First-principles data

## H2Se (P42nm, no. 102)
r²SCAN+D3(BJ) results
density: 2.700 g/cm³
mean distance to the nearest neighbour: 1.480 Å
lattice constant a: 4.846 Å
lattice constant c: 4.242 Å
mean distance from the Se site to its 2 nearest neighbours: 1.480 Å
experiment: H2Se (phase not stated): density = 2.456 g/cm³ (103 K)

## ZnGeN2 (P3m1, no. 156)
HSEsol results
calculated smallest direct gap: 0.506 eV
experiment: ZnGeN2 (orthorhombic, Pna21): band gap = 3.3 eV (direct)

## YCoNi4 (Cmmm)
MACE-MPA-0 (machine-learned potential) results
volume: 13.7 Å³ per atom

## AlTaSe2Te2, nanosheet, uniaxial Δa/a_0 = +3%, with a the shortest lattice vector
GGA-PBEsol results
lattice constant a: 3.498 Å
lattice constant b: 6.686 Å
mean distance to the nearest neighbour: 2.611 Å
height between the outermost atoms: 3.401 Å
shortest distance from Te to its first shell of neighbours: 2.768 Å
longest distance from Te to its first shell of neighbours: 2.893 Å

## LuOCl (P4/nmm, no. 129)
GGA-PBE results
density: 6.500 g/cm³
mean distance to the nearest neighbour: 2.472 Å
lattice constant a: 3.738 Å
mean distance from the Lu site to its 4 nearest neighbours: 2.190 Å

## Ti10V3Ge (P63/mmc, no. 194)
GGA-PBE results
net moment: 0.00 μB per atom

## LaSO (Cmce, no. 64), [100] axis strained uniaxially by -0.75%
GGA-PBEsol results
longest distance from La to its first shell of neighbours: 2.402 Å
mean transverse strain: 0.194 %

## HfPtCl6 (P312), at 3 GPa
PBE+D3(BJ) results
lattice constant a: 5.932 Å
lattice constant c: 5.540 Å
density: 5.766 g/cm³
mean distance to the nearest neighbour: 2.454 Å
mean distance from the Pt site to its 6 nearest neighbours: 2.505 Å

## GeSi5 (P3m1, no. 156), 4 GPa
GLLB-SC results
calculated smallest direct gap: 1.848 eV

## BiScO3 (R3m, no. 160)
DFT-LDA results
calculated smallest direct gap: 2.998 eV

## BAl2P2As (Imm2, no. 44)
r²SCAN results
volume: 18.1 Å³ per atom

## PbZrO3 (Amm2, no. 38), 6 GPa
HSE results
calculated band gap: 3.64 eV

## ordered Mo0.5W0.5S2 (P-6m2, no. 187)
PBE+D3(BJ) results
lowest optical phonon at the zone centre (negative if imaginary): 32.71 cm⁻¹

## InGaAlAs3 (P3m1, no. 156), using the InGaAlSb3 cell parameters
PET-MAD-S 1.6 (machine-learned potential) results
elastic constant C44: 25.15 GPa
Poisson's ratio (Hill average): 0.046
longitudinal speed of sound in a polycrystal: 3.792 km/s
transverse speed of sound in a polycrystal: 2.616 km/s
elastic Debye temperature: 269.5 K

## TaCrCo (Amm2, no. 38)
GGA-PBE results
volume: 13.2 Å³ per atom

## GaIn2PAs2 (I-4m2, no. 119)
DFT-LDA results
volume: 24.6 Å³ per atom

## hexagonal La2O3, under +6.75% shear between [1-100] and [11-20]
r²SCAN results
calculated smallest direct gap: 4.371 eV
experiment: La2O3 (C-form, Ia-3): optical gap = 5.6 eV (film, onset of strong absorption, UV absorption edge)

## RbNaH2O2 (Pm)
HSE06@PBE results
calculated smallest direct gap: 4.342 eV

## Ca2TiSiO6 (P4/mmm, no. 123), P4/mmm ordering, 67% unlike pairs
GGA-PBE results
energy relative to the Fm-3m order: 28.41 meV/atom

## ordered W0.75Mo0.25Ge0.25Si1.75 (Cm, no. 8), +1.2% (001) biaxial strain
r²SCAN results
longest distance from W to its first shell of neighbours: 2.683 Å
strain normal to the (001) plane: -0.422 %

## Zn3InGaO6 (R3m, no. 160)
PBE+D3(BJ) results
mean electron mass: 0.17 electron masses
experiment: Zn3InGaO6 (R-3m): electron mass = 0.2 m_e (Seebeck coefficient against carrier density)

## MgI2, sheet, +0.8% uniaxial strain in its plane, at right angles to a shortest lattice vector
GGA-PBEsol results
remark: without LO-TO splitting
top optical phonon: 289 cm⁻¹

## ordered Mg0.75Zn0.25O (Cmmm, no. 65)
r²SCAN+rVV10 results
bulk modulus: 176 GPa

## SnSi2 (I41/amd)
r²SCAN results
energy of formation: 0.39 eV per atom